{"compound": "MoRuCu", "space_group": "I4mm", "system": "on the lattice of TaRuCu", "method": "PBEsol", "average DOS within approximately ±0.2 eV of the Fermi level [states/eV per atom]": 1.157, "average Fermi velocity [10⁵ m/s]": 2.135, "free-carrier plasma energy averaged over all directions [eV]": 3.593, "basal-plane Drude plasma energy ħω_p [eV]": 3.714, "ωp ∥ c [eV]": 3.339, "bulk resistivity × MFP, directional mean [10⁻¹⁶ Ω m²]": 10.79}
{"compound": "SrPtAs", "space_group": "I4₁md, No. 109", "method": "OFR2", "average DOS within approximately ±0.2 eV of the Fermi level [states/eV per atom]": 0.395}
{"compound": "NbNiPt₂", "space_group": "Pmmn, No. 59", "method": "HSE06", "average DOS within approximately ±0.2 eV of the Fermi level [states/eV per atom]": 0.350}
{"compound": "YTaSbO", "space_group": "P4/nmm, No. 129", "method": "r2SCAN", "average DOS within approximately ±0.2 eV of the Fermi level [states/eV per atom]": 0.592}
{"compound": "CoMn₃B₂", "space_group": "Fmm2, No. 42", "method": "PBEsol", "average DOS within approximately ±0.2 eV of the Fermi level [states/eV per atom]": 1.113, "degree of spin polarisation around EF [%]": 49.49, "Voigt–Reuss–Hill shear modulus [GPa]": 145.1, "isotropic Young's modulus in the Voigt–Reuss–Hill (VRH) scheme [GPa]": 376.9, "largest atomic spin magnetic moment [Bohr magnetons]": 0.955, "νH": 0.299}
{"compound": "SrMgPdZn", "space_group": "R3m", "method": "AM05", "average DOS within approximately ±0.2 eV of the Fermi level [states/eV per atom]": 0.525, "average Fermi velocity [10⁵ m/s]": 6.237}
{"compound": "TiZn3", "space_group": "P63/mmc", "method": "MS2", "average DOS within approximately ±0.2 eV of the Fermi level [states/eV per atom]": 0.478}
{"compound": "Ti₅WSb₂", "space_group": "P4̄m2, No. 115", "method": "LDA", "remark": "doubtful: the average over energy may be far from the value at the Fermi level itself, and can even change the other way", "average DOS within approximately ±0.2 eV of the Fermi level [states/eV per atom]": 1.445}
{"compound": "Mo₄AlPt₃", "space_group": "Amm2, No. 38", "method": "vdW-DF-cx", "average DOS within approximately ±0.2 eV of the Fermi level [states/eV per atom]": 0.619}
{"compound": "Ag₈Al", "space_group": "I4/mmm, No. 139", "system": "-3% biaxial strain in the (110) plane", "method": "LDA", "average DOS within approximately ±0.2 eV of the Fermi level [states/eV per atom]": 0.282}
{"compound": "WV₂S₅Te", "space_group": "Cm, No. 8", "method": "r2SCAN", "average DOS within approximately ±0.2 eV of the Fermi level [states/eV per atom]": 0.321, "degree of spin polarisation around EF [%]": -30.86, "largest atomic spin magnetic moment [Bohr magnetons]": 0.889}
{"compound": "TiSe₂", "space_group": "P6₃mc, No. 186", "system": "+1.6% biaxial strain in the (0001) plane, other dimensions held", "method": "optB88-vdW", "average DOS within approximately ±0.2 eV of the Fermi level [states/eV per atom]": 0.326, "elastic strain energy [meV/atom]": 4.783, "mean in-plane stress σ∥ (positive = tensile) [GPa]": 2.117}
{"compound": "HfNbC₂", "space_group": "R3m, No. 160", "system": "on the lattice of TiNbC2", "method": "PBEsol+SOC", "average DOS within approximately ±0.2 eV of the Fermi level [states/eV per atom]": 0.448, "average Fermi velocity [10⁵ m/s]": 3.273}
{"compound": "InGa3AsSb3", "space_group": "Cm", "method": "PBEsol", "average DOS within approximately ±0.2 eV of the Fermi level [states/eV per atom]": 0.393}
{"compound": "Rh₄AgLi", "space_group": "Pmmm, No. 47", "system": "+2.4% shear strain between [010] and [001]", "method": "r2SCAN", "average DOS within approximately ±0.2 eV of the Fermi level [states/eV per atom]": 1.105, "elastic strain energy [meV/atom]": 2.305, "shear stress σs [GPa]": 2.196}
{"compound": "Cu₂HgGeSe₂Te₂", "space_group": "Fmm2, No. 42", "system": "+1.6% biaxial strain in the (010) plane, other dimensions held", "method": "r²SCAN+SOC", "average DOS within approximately ±0.2 eV of the Fermi level [states/eV per atom]": 0.071}
{"compound": "ZnAlB₄", "space_group": "P6/mmm, No. 191", "system": "on the lattice of MgAlB4", "method": "LDA", "average DOS within approximately ±0.2 eV of the Fermi level [states/eV per atom]": 0.140}
{"compound": "Pt₃Cd", "space_group": "Cmmm, No. 65", "method": "r2SCAN", "average DOS within approximately ±0.2 eV of the Fermi level [states/eV per atom]": 0.742, "average Fermi velocity [10⁵ m/s]": 5.007, "free-carrier plasma energy averaged over all directions [eV]": 6.704, "bulk resistivity × MFP, directional mean [10⁻¹⁶ Ω m²]": 6.948}
{"compound": "La₂Ag₂O₅", "space_group": "C2/m, No. 12", "system": "at 4 GPa", "method": "EV93", "average DOS within approximately ±0.2 eV of the Fermi level [states/eV per atom]": 0.274}
{"compound": "FeRh₃Al₂", "space_group": "P4/mmm, No. 123", "system": "-3% uniaxial strain along [100]", "method": "PBEsol+SOC", "average DOS within approximately ±0.2 eV of the Fermi level [states/eV per atom]": 0.500, "largest atomic spin magnetic moment [Bohr magnetons]": 3.105, "maximum absolute site-resolved orbital moment m_orb [Bohr magnetons]": 0.064}
{"compound": "Pt₇Cu", "space_group": "Fm3̄m, No. 225", "method": "rev-vdW-DF2", "average DOS within approximately ±0.2 eV of the Fermi level [states/eV per atom]": 1.230}
{"compound": "ordered BaGa₀.₅Al₀.₅", "space_group": "R3m, No. 160", "method": "r²SCAN+D3(BJ)", "average DOS within approximately ±0.2 eV of the Fermi level [states/eV per atom]": 0.466}
{"compound": "NiFe", "space_group": "Cmmm, No. 65", "method": "PBEsol", "average DOS within approximately ±0.2 eV of the Fermi level [states/eV per atom]": 0.800, "degree of spin polarisation around EF [%]": -53.30, "largest atomic spin magnetic moment [Bohr magnetons]": 2.619, "experimental value": "NiFe (alloy, Fm-3m): ordered moment 2.6 μB (for Fe, neutron diffuse scattering)"}
{"compound": "MgYZr₂C", "space_group": "P4/mmm, No. 123", "method": "AM05", "average DOS within approximately ±0.2 eV of the Fermi level [states/eV per atom]": 0.737}
{"compound": "TiIrAgAl₆", "space_group": "P4mm, No. 99", "method": "PBEsol", "average DOS within approximately ±0.2 eV of the Fermi level [states/eV per atom]": 0.401, "Voigt–Reuss–Hill shear modulus [GPa]": 51.65, "isotropic Young's modulus in the Voigt–Reuss–Hill (VRH) scheme [GPa]": 132.7, "second-order elastic constant C11 [GPa]": 209.8, "second-order elastic constant C12 [GPa]": 15.76, "second-order elastic constant C13 [GPa]": 75.35}
{"compound": "LaPd2Ga", "space_group": "R-3m", "method": "MS2", "average DOS within approximately ±0.2 eV of the Fermi level [states/eV per atom]": 0.561, "average Fermi velocity [10⁵ m/s]": 5.380}
{"compound": "In₂NAs", "space_group": "R3m, No. 160", "method": "PBEsol", "average DOS within approximately ±0.2 eV of the Fermi level [states/eV per atom]": 0.181, "average Fermi velocity [10⁵ m/s]": 4.128}
{"compound": "W₃Ru", "space_group": "Pm3̄n, No. 223", "method": "r2SCAN", "average DOS within approximately ±0.2 eV of the Fermi level [states/eV per atom]": 0.996, "Voigt–Reuss–Hill shear modulus [GPa]": 140.5, "isotropic Young's modulus in the Voigt–Reuss–Hill (VRH) scheme [GPa]": 367.9, "second-order elastic constant C11 [GPa]": 619.1, "second-order elastic constant C12 [GPa]": 173.5, "second-order elastic constant C44 [GPa]": 102.2}
{"compound": "TiNb₂Mn₃", "space_group": "P4/mmm, No. 123", "method": "PBEsol+SOC", "average DOS within approximately ±0.2 eV of the Fermi level [states/eV per atom]": 0.712, "largest atomic spin magnetic moment [Bohr magnetons]": 0.202, "maximum absolute site-resolved orbital moment m_orb [Bohr magnetons]": 0.005}
{"compound": "ordered Zr₁.₅Ti₁.₅Te₂", "space_group": "Amm2, No. 38", "system": "+2% uniaxial strain along [100], other dimensions held", "method": "r²SCAN+D3(BJ)", "remark": "doubtful", "average DOS within approximately ±0.2 eV of the Fermi level [states/eV per atom]": 0.467}
{"compound": "SrCuZnGa₂", "space_group": "I4̄m2, No. 119", "system": "on the lattice of SrAuZnGa2", "method": "vdW-DF-cx", "average DOS within approximately ±0.2 eV of the Fermi level [states/eV per atom]": 0.460}
{"compound": "AuSn₂", "space_group": "C2/m, No. 12", "method": "HSE06", "average DOS within approximately ±0.2 eV of the Fermi level [states/eV per atom]": 0.363}